Computed values

* CsAgBr2 (space group P4/nmm): mBEEF formation energy from the elements -1.32 eV atom⁻¹
* NiAu3 (space group I4/mmm): revTPSS formation energy from the elements 0.08 eV atom⁻¹
* BaIr2Ru (space group R3m, rhombohedral): r2SCAN formation energy from the elements 0.05 eV atom⁻¹
* HfTi2Fe3Al6 (space group Imm2, orthorhombic): MS2 (remark: doubtful: it includes the strain energy of another functional's geometry) formation energy from the elements -0.29 eV atom⁻¹
* Mg2ZrCu4Ge (space group P4/mmm): rVV10 formation energy from the elements -0.07 eV atom⁻¹
* PbCdSnS3 (space group P3m1, trigonal): r2SCAN (remark: doubtful: it includes the strain energy of another functional's geometry) formation energy from the elements -0.59 eV atom⁻¹
* W2IrRh5 (space group Amm2, orthorhombic): BEEF-vdW formation energy from the elements -0.28 eV atom⁻¹
* SrCaRh2Sn2 (space group Imma): AM05 (remark: doubtful: it includes the strain energy of another functional's geometry) formation energy from the elements -0.63 eV atom⁻¹
* YCuTeS (space group Cm, monoclinic): PBEsol formation energy from the elements -1.13 eV atom⁻¹
* InAlGa2Sb4 (space group I-4): PET-OMAD-S+D3(BJ) (machine-learned potential) formation energy from the elements -0.03 eV atom⁻¹
* Ba4Mg4Cu3Ag (space group I4mm, tetragonal): r2SCAN+SOC (remark: doubtful: it includes the strain energy of another functional's geometry) formation energy from the elements -0.05 eV atom⁻¹
* SiS2 (space group I4/mcm, tetragonal): LDA formation energy from the elements 0.03 eV atom⁻¹ [measured: SiS2 (Ibam): formation enthalpy = -250 kJ/mol (298 K, thermochemical tables)]
* Ac4N2O3 (space group C2/m, monoclinic): HSE06 (remark: doubtful: it includes the strain energy of another functional's geometry) formation energy from the elements -2.28 eV atom⁻¹
* Ge2Sb2S2Te3 (space group R3m): r2SCAN+rVV10 formation energy from the elements -0.11 eV atom⁻¹
* La2SnN (space group R-3m, rhombohedral): r2SCAN+D3(BJ) formation energy from the elements -1.14 eV atom⁻¹
* orthorhombic MgSiN2 (space group Pna21): r2SCAN+D3(BJ) (remark: doubtful: it includes the strain energy of another functional's geometry) formation energy from the elements -1.43 eV atom⁻¹
* PbHg2TeSSe (space group P21, monoclinic): WC (remark: doubtful: it includes the strain energy of another functional's geometry) formation energy from the elements -0.26 eV atom⁻¹
* CsNaIn2O2 (space group Cm, monoclinic): PBEsol formation energy from the elements -1.04 eV atom⁻¹
* Ba2SnPbO6 (space group Fm-3m): r2SCAN+D3(BJ) (remark: doubtful: it includes the strain energy of another functional's geometry) formation energy from the elements -2.24 eV atom⁻¹
* Al5N2PAs2 (space group R3m, rhombohedral): N12 formation energy from the elements -0.34 eV atom⁻¹
* FeNbO4 (space group F222, orthorhombic): PBEsol formation energy from the elements -2.08 eV atom⁻¹
* Ge3PbC4 (space group P-6m2): rev-vdW-DF2 formation energy from the elements 1.35 eV atom⁻¹
* CoPdP (space group P4/nmm, tetragonal): PBEsol formation energy from the elements -0.69 eV atom⁻¹
* AuInSb (space group P3m1, trigonal): SevenNet-l3i5 (machine-learned potential) formation energy from the elements -0.12 eV atom⁻¹